First-principles data

ordered Fe₂Te₀.₅Se₂.₅ (P1, triclinic); r²SCAN; mean atomic volume: 25 Å^3/atom
potassium gallium telluride K₂Ga₃Te₄ (C2/m, monoclinic); r²SCAN; mean atomic volume: 34 Å^3/atom
lithium iron germanide Li₃Fe₆Ge₄ (P6/mmm, hexagonal); r²SCAN; mean atomic volume: 14 Å^3/atom
FeAl2CrO6 (Pc); r2SCAN+U; mean atomic volume: 9 Å^3/atom
lithium manganese beryllium phosphide Li₃Mn₂BeP₃ (Cm, monoclinic); r²SCAN; mean atomic volume: 16 Å^3/atom
Na3NiCoMnO6 (Cm); r2SCAN+U; mean atomic volume: 10 Å^3/atom
cesium lithium cadmium oxide CsLiCd₃O₄ (Cm, monoclinic); r²SCAN; mean atomic volume: 16 Å^3/atom
calcium silicide Ca₃Si₄ (P-3m1, trigonal); r²SCAN; mean atomic volume: 25 Å^3/atom
Sr2MnO3F (P4/nmm); r2SCAN+rVV10; mean atomic volume: 14 Å^3/atom
MnRhZn (Imm2); r²SCAN; mean atomic volume: 14 Å^3/atom
ordered K₀.₅Na₁.₅O (I-42d, tetragonal); HSE06; mean atomic volume: 16 Å^3/atom
sodium cadmium chloride Na₂CdCl₄ (Pbam, orthorhombic); r²SCAN; mean atomic volume: 24 Å^3/atom
chalcopyrite CdGeAs₂; r²SCAN; mean atomic volume: 25 Å^3/atom
manganese platinum oxide MnPt₃O₄ (Cmmm, orthorhombic); r2SCAN+U; mean atomic volume: 13 Å^3/atom
RaOs2O6 (R3); r²SCAN; mean atomic volume: 15 Å^3/atom
ThCuAl intermetallic (P6₃mc, hexagonal); r²SCAN; mean atomic volume: 22 Å^3/atom
silver bismuth sulfide AgBiS₂ (R-3m, rhombohedral); r²SCAN; mean atomic volume: 22 Å^3/atom [measured: AgBiS2 (P-3m1): volume 22.79 Å³/atom (diffraction)]
Zr₉Ni₁₁ intermetallic (I4, tetragonal), NSP calculation; r²SCAN; mean atomic volume: 16 Å^3/atom [measured: Zr9Ni11 (I4/m): volume 16.13 Å³/atom (diffraction)]
calcium ruthenium hydride Ca₂RuH₆ (Fm-3m, cubic); PBE; mean atomic volume: 10 Å^3/atom
sodium thallium oxide NaTlO₂ (R-3m, rhombohedral); r²SCAN; mean atomic volume: 13 Å^3/atom
calcium lanthanum copper oxide CaLaCuO₄ (I4mm, tetragonal), NSP calculation; r²SCAN; mean atomic volume: 12 Å^3/atom
EuO(OH) (Pmn2₁, orthorhombic); r2SCAN+rVV10; mean atomic volume: 11 Å^3/atom
magnesium ruthenium hydride Mg₂RuH₄ (Cmcm, orthorhombic); r2SCAN+rVV10; mean atomic volume: 10 Å^3/atom [measured: volume 10.00 Å³/atom (diffraction)]
BOF (Pnma, orthorhombic); r2SCAN+rVV10; mean atomic volume: 10 Å^3/atom
Zr₂Rh₂In intermetallic (P4/mbm, tetragonal); r²SCAN; mean atomic volume: 19 Å^3/atom
thallium iron oxide TlFeO₂ (R3, rhombohedral); r²SCAN; mean atomic volume: 18 Å^3/atom
Eu₂RhPt intermetallic (Amm2, orthorhombic); r²SCAN; mean atomic volume: 24 Å^3/atom
ytterbium gold arsenide YbAuAs (P6₃/mmc, hexagonal); r²SCAN; mean atomic volume: 22 Å^3/atom
NiTa₂Se₂S₃ (C2/m, monoclinic); r2SCAN+rVV10; mean atomic volume: 19 Å^3/atom
manganese tantalum oxide MnTaO₄ (P2/c, monoclinic); PBE; mean atomic volume: 11 Å^3/atom
Dy2MgRh (Fm-3m); r²SCAN; mean atomic volume: 22 Å^3/atom
Hg₃(BO₃)₂ (R-3c, rhombohedral); r2SCAN+rVV10; mean atomic volume: 13 Å^3/atom [measured: volume 13.55 Å³/atom (293 K, diffraction)]